Computed values

Task: estimate the HSE result for NaZrPO$_5$ in C2/c, monoclinic (ε$_{biax}$ = +1.2% in the (001) plane).
Answer: E$_{onset}$ (α = 10 μm⁻¹) 6.385 eV, spectral reflectance at 589 nm 7.119 %, index of refraction at 589 nm 1.728, optical extinction coefficient at a wavelength of 589 nm 0.000, index of refraction at 193 nm 2.405 and optical extinction coefficient at a wavelength of 193 nm 0.185

Task: estimate the SCAN result for KCdCO$_3$H in P-6m2, hexagonal (same cell size and shape as KCdCO$_3$F).
Answer: electron effective mass 0.36 mₑ

Q: What does HSE give for RaAg$_2$SiS$_4$ in I222, orthorhombic (same cell size and shape as RaAg$_2$SiSe$_4$)?
A: The calculated band gap E$_g$ is 2.03 eV.

Q: What does r²SCAN give for PuRu$_3$C in Pm-3m, cubic?
A: The net magnetization is 0.80 μB/atom.

Task: estimate the TASK result for Na2LiSbS4 in I-4 (remark: doubtful).
Answer: electron effective mass 1.08 mₑ

Q: What does HSE give for LaMnGe in Pmmn, orthorhombic (90° magnetic spiral)?
A: The electronic DOS in a window of about ±0.4 eV centered on the Fermi energy is 0.427 states/eV per atom and the maximum spin magnetic moment on a single atom is 3.857 μB.
Experimentally, LaMnGe (P4/nmm) has an ordered moment of 3.58 μB (for Mn, 2 K, neutron powder diffraction).

Task: estimate the HSE result for Lu2PN2 in I4/mmm.
Answer: calculated band gap E$_g$ 0.00 eV

Q: What does BEEF-vdW give for AgCo$_4$Ni$_3$ in P3m1, trigonal?
A: The net magnetization is 1.06 μB/atom.

Task: estimate the optB88-vdW result for Pb$_2$AlNbO$_6$ in Fm-3m, cubic (+2.4% axial strain in the [110] direction).
Answer: hole eff. mass (directional harmonic avg.) 0.420 mₑ

Q: What does GGA-PBEsol give for Y$_4$SeTe$_2$ in R-3m, rhombohedral?
A: The heat of formation is -1.29 eV per atom.

Q: What does MS-PBEl give for MnNi$_5$Ga$_2$ in I4/mmm, tetragonal (remark: not the ground state; doubtful: it includes the strain energy of another functional's geometry)?
A: The heat of formation is -0.27 eV per atom.

Task: estimate the DFT-LDA result for Sc$_4$ZrAg in P4/mmm, tetragonal (ε$_{biax}$ = +2.4% in the (001) plane).
Answer: electronic DOS in a window of about ±0.2 eV centered on the Fermi energy 1.577 states/eV per atom

Q: What does DFT-LDA give for Nb$_2$NiBi in P2$_1$/m, monoclinic?
A: The electronic DOS in a window of about ±0.2 eV centered on the Fermi energy is 0.861 states/eV per atom.

Task: estimate the BEEF-vdW result for UNiP$_2$ in P4/nmm, tetragonal (remark: doubtful).
Answer: average volume per atom 16.1 Å3/atom

Q: What does PET-OMat-S (machine-learned potential) give for Ba2Ir3Pt in Cm?
A: The speed of sound (shear waves, polycrystal) is 1.690 km s⁻¹ and the Debye temperature Θ$_D$ from the average sound velocity is 203.9 K.

Q: What does AM05 give for chalcopyrite CuBSe$_2$ in I-42d, tetragonal?
A: The median photon energy hν for optical transitions is 4.524 eV.

Task: estimate the MS0 result for tungsten sulfide tetrachloride in P-1, triclinic.
Answer: calculated minimum direct band gap 1.995 eV

Q: What does HSE give for CsCuSe in P6$_3$/mmc, hexagonal (same cell size and shape as TlCuSe)?
A: The calculated minimum direct band gap is 2.160 eV.

Task: estimate the GGA-PBEsol result for Fe$_2$Ni$_{12}$GaSn in I4/mmm, tetragonal.
Answer: net magnetization 0.68 μB/atom

Task: estimate the GGA-PBEsol result for In$_7$Te$_{10}$ in R32, rhombohedral (ε$_{biax}$ = +0.75% in the (0001) plane).
Answer: calculated minimum direct band gap 0.848 eV

Q: What does WC give for FeIr4In3 in P4/mmm?
A: The calculated band gap E$_g$ is 0.00 eV.

Q: What does MACE-MPA-0+D3(BJ) (machine-learned potential) give for lead zirconate titanate 50/50 in P4/mmm, tetragonal (remark: without LO-TO splitting)?
A: The top zone-centre optical mode is 738 cm-1.

Q: What does TASK give for calcium gallium sulfide in I4/m, tetragonal (remark: doubtful)?
A: The hole eff. mass (directional harmonic avg.) is 0.920 mₑ.

Q: What does MACE-MPA-0 (machine-learned potential) give for UMn2Ge2 in I4/mmm (+1.2% biaxial strain in the (001) plane)?
A: The average volume per atom is 16.7 Å3/atom.
Experiment gives unstrained UMn2Ge2 (I4/mmm) a volume of 17.12 Å³/atom (diffraction).